DFT results

ScB7N8 (space group Imm2) was studied in PBE+D3(BJ), where its volume equals 9 Å³ per atom. Within DFT (r2SCAN), InV3N4 (space group Pm-3m) (remark: not the ground state; doubtful) is found to have a volume of 10 Å³ per atom. Within DFT-PBEsol, MgCdZn2O4 (space group Amm2) (+1.6% uniaxial strain along [010]) is found to have a volume of 14 Å³ per atom. Within SevenNet-l3i5 (machine-learned potential), TaSi (space group Fm-3m) is found to have a volume of 17 Å³ per atom. ordered W0.5Mo0.5O3 (space group Pmma) (Pmma order with 67% unlike pairs) was studied in vdW-DF2, where its volume equals 15 Å³ per atom. Within rev-vdW-DF2, ScGe2SbTe5 (space group P3m1) is found to have a volume of 29 Å³ per atom. Within PBE+U, HfMnNaF7 (space group Cmcm) is found to have a volume of 15 Å³ per atom. 2H-WSe2 (+1.5% biaxial strain in the (0001) plane) was studied in GFN1-xTB (tight binding), where its volume equals 19 Å³ per atom. Experimentally, unstrained WSe2 (P63/mmc) has a volume of 20.26 Å³/atom (diffraction). ZnPbSe2 (space group P3m1) was studied in DFT-PBEsol, where its volume equals 29 Å³ per atom. Ti3CN2 (space group P-3m1) was studied in DFT-PBE, where its volume equals 10 Å³ per atom. Within DFT-PBEsol, ordered Sn0.5Ge0.5 (space group Imm2) (+2.4% biaxial strain in the (100) plane) is found to have a volume of 29 Å³ per atom. B2NP (space group P-6m2) (at 3 GPa) was studied in DFT (LDA), where its volume equals 12 Å³ per atom.